Computed values

CsPbBr₃ (space group Cmcm, no. 63), +2.4% isotropic strain within the (010) plane
functional: r2SCAN
V/N: 39.1 Å³ per atom
experiment: unstrained CsPbBr3 (Pnma): volume = 39.83 Å³/atom (diffraction)

ordered BaTe₀.₅SeS₀.₅ (space group P1, no. 1)
functional: optB88-vdW
V/N: 35.1 Å³ per atom

WO₂ (space group Fm-3m, no. 225), under 15 GPa pressure
functional: r2SCAN
V/N: 9.5 Å³ per atom
experiment: WO2 (P21/c) at ambient pressure: volume = 11.09 Å³/atom (diffraction)

W₂Al (space group I4/mmm, no. 139)
functional: r2SCAN+SOC
V/N: 15.5 Å³ per atom

NaAgBr₂ (space group R-3m, no. 166)
functional: LDA
V/N: 22.9 Å³ per atom

ordered NbHfGe₀.₅Si₀.₅ (space group P4mm, no. 99)
functional: MACE-MPA-0 (machine-learned potential)
V/N: 18.0 Å³ per atom

ordered BaS₀.₅Te₀.₅ (space group R-3m, no. 166)
functional: PET-OMat-S+D3(BJ) (machine-learned potential)
V/N: 37.3 Å³ per atom

AuAgZnIn (space group F-43m, no. 216)
functional: PBEsol
V/N: 17.3 Å³ per atom

Na₂Ga₂O₂SSe (space group Pm, no. 6), +1% isotropic strain within the (001) plane
functional: MACE-MPA-0 (machine-learned potential)
V/N: 20.0 Å³ per atom

H4NiO2Br2 (space group C2/m)
functional: HISS
V/N: 15.1 Å³ per atom

CsSnF2Br (space group Cm)
functional: PBEsol
V/N: 29.7 Å³ per atom

La6Al3ZnCd2 (space group Cmmm)
functional: r2SCAN
V/N: 28.4 Å³ per atom